Formula; Symmetry; Theory; Result; lab value
delta-Lu6UO12; -; r2SCAN; net magnetization 0.00 Bohr magnetons per atom; -
Mg2RhSi; No. 216; r2SCAN; "photon-energy span of the hyperbolic band 0.00 eV; CIELAB chroma 7; CIELAB lightness 69; a* value -7; CIELAB yellow-blue coordinate b* 2; minimum ħω_p over polarizations 5.71 eV"; -
Na3NbSbO2(PO4)3; No. 9; r2SCAN; net magnetization 0.00 Bohr magnetons per atom; -
SnI2 (tin(II) iodide); No. 12; optB86b-vdW; E_form -0.49 eV per atom; formation enthalpy = -144 kJ/mol (at 298 K, from heats of solution)
K2Sn2BiAs; No. 31; r2SCAN with spin-orbit coupling; "αR (CBM, r2SCAN) 1.92 eV Å; fraction of the CBM spin texture along a single axis (r2SCAN) 77 %; overall single-axis fraction of the CBM spin texture (r2SCAN) 76 %; valence-band-edge valley splitting calculated with r²SCAN 0.000 meV"; -
Pb2B2O5; No. 2; HSE06; calculated direct gap Eg^dir 4.07 eV; -
GeSiBr; No. 164; r2SCAN; "mh* along the heaviest direction 6.50 m0; energy separation between the highest and second-highest valence bands at the VBM k-point 0.00 eV; smallest splitting between the lowest and next conduction bands near the conduction band minimum 0.24 eV; minimum VB1–VB2 splitting over states near the VBM 0.00 eV; absolute CBM offset between spin channels 0.00 eV; abs(Ev↑ − Ev↓) 0.00 eV"; -
InAl2N3; No. 36; HSE06; net magnetization 0.00 Bohr magnetons per atom; -